First-principles data

* Mo2GaC MAX phase (space group P63/mmc): PET-OMAD-S (machine-learned potential) volume per atom 13.0 Å3/atom
* NaGaSiO₄ (space group #82): LDA volume per atom 12.8 Å3/atom
* Ca₂CoO₃ (space group #71): HSE06 volume per atom 12.3 Å3/atom; vs experimental value: Ca2CoO3 (Cm): volume 19.71 Å³/atom (diffraction)
* NiSi2 (space group Fm-3m), +3% uniaxial strain along [110]: vdW-DF2 volume per atom 14.9 Å3/atom; vs experimental value: unstrained NiSi2 (Fm-3m): volume 13.17 Å³/atom (diffraction)
* BaFe₂SbAs (space group #107): r2SCAN (remark: doubtful: the cells may be in different spin or electronic states, so their differences needn't come from the stated change) volume per atom 21.4 Å3/atom
* LuTaN₂ (space group #194): HSE06 volume per atom 11.5 Å3/atom
* Mo (space group Im-3m): LDA volume per atom 15.1 Å3/atom; vs experimental value: volume 15.57 Å³/atom (diffraction)
* YAlO₂S (space group #99): r2SCAN volume per atom 14.6 Å3/atom
* HfTaPd₁₀ (space group #12): vdW-DF-cx volume per atom 15.1 Å3/atom
* Sn4Ge2Si3C3 (space group P1): r2SCAN volume per atom 19.7 Å3/atom
* Ca₂NCl (space group #166): PET-OMat-S+D3(BJ) (machine-learned potential) volume per atom 18.6 Å3/atom
* Mg₃BN₃ (space group #123), +1.2% uniaxial strain along [001]: LDA volume per atom 10.4 Å3/atom; vs experimental value: unstrained Mg3BN3 (P63/mmc): volume 12.46 Å³/atom (diffraction)
* Fr4ClBr3 (space group Pm-3m): HSE06 volume per atom 51.1 Å3/atom
* V₄GaSnC₂ (space group #187): HSE06 volume per atom 12.3 Å3/atom
* rhombohedral BaBiO₃, +0.75% biaxial strain in the (11-20) plane: PET-MAD-S 1.6 (machine-learned potential) volume per atom 16.6 Å3/atom; vs experimental value: unstrained BaBiO3 (R-3): volume 16.58 Å³/atom (diffraction)
* Ba₅P₄ (space group #64), +3% biaxial strain in the (001) plane: PBEsol volume per atom 32.6 Å3/atom; vs experimental value: unstrained Ba5P4 (Pnma): volume 32.10 Å³/atom (diffraction)
* ordered Sn₀.₇₅Ge₀.₂₅S₀.₅Se₁.₅ (space group #156): rVV10 volume per atom 25.3 Å3/atom
* MgCd₂Ir₉ (space group #44): MACE-MPA-0 (machine-learned potential) volume per atom 15.2 Å3/atom
* Au (space group #225), -3% biaxial strain in the (111) plane: r2SCAN volume per atom 17.2 Å3/atom; vs experimental value: unstrained Au (Fm-3m): volume 16.96 Å³/atom (diffraction)
* L21 NbCo₂Al: HSE06 volume per atom 13.2 Å3/atom
* ordered Cd₀.₂₅Zn₀.₇₅Te (space group #160), +3% uniaxial strain along [11-20]: bond-order (force field) volume per atom 29.2 Å3/atom
* Nb₂TaV₃ (space group #166): r2SCAN volume per atom 16.0 Å3/atom
* BaSrMnTeO6 (space group F-43m): PBEsol (remark: not the ground state) volume per atom 13.2 Å3/atom
* MnNi₃S₄ (space group #215), -1.5% biaxial strain in the (110) plane: r2SCAN volume per atom 16.4 Å3/atom